{"formula": "β-tin", "sg": "I41/amd, #141", "case": "+2.4% (001) biaxial strain, out-of-plane dimension fixed", "xc": "GFN1-xTB (tight binding)", "energy relative to the unstrained cell [meV/atom]": 20.79, "mean in-plane stress, positive in tension [GPa]": 5.918}
{"formula": "TiP-type zirconium monoarsenide", "sg": "P63/mmc, #194", "case": "pressurized to 4 GPa", "xc": "r2SCAN", "volume [Å³/atom]": 19.9, "experimental value": "ZrAs (P63/mmc) at ambient pressure: volume 20.16 Å³/atom (diffraction)"}